Simulation summary

Calculations on the (100) surface of NiAg2Zn5 (space group I4/mmm) (10.0 Å film) with r2SCAN yield an E_surf of 1.15 J/m².
Calculations on a sheet of monoclinic TaWS3Se (space group Cm, monoclinic) (1L) with r2SCAN+D3(BJ) yield a mean nearest-neighbour distance of 2.443 Å, a geometric thickness (center to center of the outermost atoms) of 3.252 Å, a unit-cell edge length a of 3.291 Å and a b lattice parameter of 5.705 Å.
With HSE06, we obtain for a (10-10) film of Hf6ZnSn2 intermetallic (approximately 13 Å thick, indexed in the ordered unit cell, with Pb on the outermost Sn sites) a calculated band gap E_g of 0.00 eV.
With r2SCAN+rVV10, we obtain for a neutral v_Mo center (site 3 of 3) in monoclinic WMo3S2Te6 (space group Cm, monoclinic) (pure-element reservoirs, 24-atom supercell) a formation energy E_f of 3.25 eV.
Calculations on Hf4C2AsSe (space group P-6m2) with rVV10 yield a calculated band gap E_g of 0.00 eV.
With N12-SX, we obtain for a sheet of monoclinic CoTeBr (space group C2/m, monoclinic) (3-layer-thick film) a calculated E_g^dir of 1.842 eV.
With PBEsol, we obtain for the (100) face of tetragonal MgRu2Sn2 intermetallic (space group P4/mbm, tetragonal) (t_film = 11.2 Å) a work function φ of 4.48 eV.
Calculations on a neutral Bi_Mg center in tetragonal magnesium bismuth oxide (Mg2BiO4) (space group I4_1/amd, tetragonal) (pure-element reservoirs, 28-atom supercell) with optPBE-vdW (remark: doubtful: it includes the strain energy of another functional's geometry) yield a formation energy E_f of 4.96 eV.
Calculations on a neutral He_i center in triclinic chromium tantalum carbide (Cr2Ta2C3) (space group P-1, triclinic) (35-atom supercell) with r2SCAN yield a displacement d_max of the most displaced host atom of 0.209 Å.
With PBEsol+SOC, we obtain for the (100) face of tetragonal terbium copper antimonide (TbCuSb2) (space group P4/nmm, tetragonal) (t_film = 4.3 Å) a mean density of states in a window of roughly ±0.2 eV centred on E_F of 2.187 states/eV per atom, a highest spin moment of any atom of 5.530 μB and a magnitude of the largest atomic orbital magnetic moment of 1.961 μB.
Calculations on a neutral v_Se center (site 3 of 3) in a sheet of Hf2Pt2S3Se5 (pure-element reservoirs, 36-atom supercell) with LDA (remark: doubtful: it includes the strain energy of another functional's geometry) yield a formation energy E_f of 1.78 eV.
With SOGGA11, we obtain for orthorhombic VRh2 intermetallic (space group Fmmm, orthorhombic) a mean density of states in a window of roughly ±0.4 eV centred on E_F of 1.159 states/eV per atom.
With vdW-DF2, we obtain for orthorhombic CoRuPt2Ni6Al6 (space group Imm2, orthorhombic) (remark: doubtful: it includes the strain energy of another functional's geometry) an E_form of -0.45 eV per atom.
With MACE-MPA-0 (machine-learned potential), we obtain for a Li_Cd center in tetragonal BaPt2Cd4 intermetallic (space group P4_2/mnm, tetragonal) (sublattice concentration 1/16) a substitution energy E_sub of -0.21 eV.
With HSE06, we obtain for a neutral v_Hf center in trigonal chromium titanium hafnium nitride (CrTiHfN3) (space group P3m1, trigonal) (24-atom supercell) (remark: not the ground state; doubtful) a net spin magnetic moment per cell of 11 μB.
Calculations on B20 iron germanide (space group P2_13, cubic) with HSE06 yield a mean density of states in a window of roughly ±0.4 eV centred on E_F of 0.305 states/eV per atom, a spin polarization near the Fermi level of -7.20 % and a highest spin moment of any atom of 2.680 μB. In experiments on it, the ordered moment is 1 μB (cubic B20, for Fe, quoted from earlier work).
Calculations on Hf substituting for Nb in NbW6Mo (space group Cmmm) (1 in 4) with r2SCAN+SOC (remark: doubtful: it includes the strain energy of another functional's geometry) yield a substitution energy E_sub of 0.35 eV.
With LDA, we obtain for a neutral v_S center (next to 1 Fe and 3 Ni) in tetragonal iron cobalt nickel sulfide (FeCoNi4S8) (space group I-4m2, tetragonal) (28-atom supercell) a mean density of states in a window of roughly ±0.4 eV centred on E_F of 0.637 states/eV per atom and a spin polarization near the Fermi level of -14.24 %.
With PBEsol, we obtain for Ti substituting for Sc (10-fold site) in Sc3FeSi3 (space group C2/m) (1 in 18) a substitution energy E_sub of 0.31 eV.
Calculations on a Sb_Se center in rhombohedral MgZnSeTe (space group R3m, rhombohedral) (sublattice concentration 1/7) with rev-vdW-DF2+U yield a net spin magnetic moment per cell of 0.998 μB and a highest spin moment of any atom of 0.209 μB.
Calculations on Pt substituting for Ir (site 1 of 3) in MgSc6Ir5 (space group C2/m) (1 in 10) with HSE06 yield a mean density of states in a window of roughly ±0.4 eV centred on E_F of 0.242 states/eV per atom.
Calculations on orthorhombic strontium niobium boride (SrNbB4) (space group Cmmm, orthorhombic) with TM yield a calculated band gap E_g of 0.00 eV.
With PBEsol+DMFT, we obtain for trigonal W3VS4Te4 (space group P3m1, trigonal) a long-time d-shell moment in the paramagnet (maximum over sites) of 0.787 μB and a largest instantaneous d-shell moment m_inst of 2.029 μB.
Calculations on a neutral Cu vacancy in Cu6BiO8 (space group Fm-3m) (30-atom cell) with LDA yield a mean density of states in a window of roughly ±0.4 eV centred on E_F of 0.525 states/eV per atom.
Calculations on a neutral v_Cu center (site 1 of 5) in orthorhombic Co2NiCu5 intermetallic (space group Pmm2, orthorhombic) (32-atom supercell) with BEEF-vdW yield a mean density of states in a window of roughly ±0.4 eV centred on E_F of 0.763 states/eV per atom, a spin polarization near the Fermi level of -41.86 %, a net spin magnetic moment per cell of 13.03 μB and a highest spin moment of any atom of 1.653 μB.
Calculations on D022 titanium trialuminide (space group I4/mmm, tetragonal) with r2SCAN yield a unit-cell edge length a of 3.826 Å and a length of lattice vector c of 8.552 Å. Measurements on TiAl3 (I4/mmm) find a = 3.85, c = 8.59 Å (D0_22).
With HSE06, we obtain for the (110) surface of La2Fe2P2N (space group C2/m) (10.4 Å film) a mean density of states in a window of roughly ±0.2 eV centred on E_F of 0.285 states/eV per atom.
Calculations on an orthorhombic GaAlNP(110) slab (space group Pmc2_1, orthorhombic) (t_film = 12.1 Å) with HISS yield a calculated band gap E_g of 2.46 eV.
With r2SCAN+D3(BJ), we obtain for trigonal Hf4ZrS2Se8 (space group P3m1, trigonal) a unit-cell edge length a of 3.732 Å and a length of lattice vector c of 30.68 Å.
With HISS, we obtain for a tetragonal BaPb2F5I(100) slab (space group P4/nmm, tetragonal) (t_film = 6.0 Å) a calculated band gap E_g of 4.58 eV.
With PBEsol, we obtain for orthorhombic Mo3WCr2Pd2N2 (space group Fmmm, orthorhombic) an E_form of -0.22 eV per atom.
Calculations on a monoclinic nickel tungstate(010) slab (space group P2_1/c, monoclinic) (t_film = 4.7 Å) with vdW-DF-cx yield an ionization potential of 7.09 eV.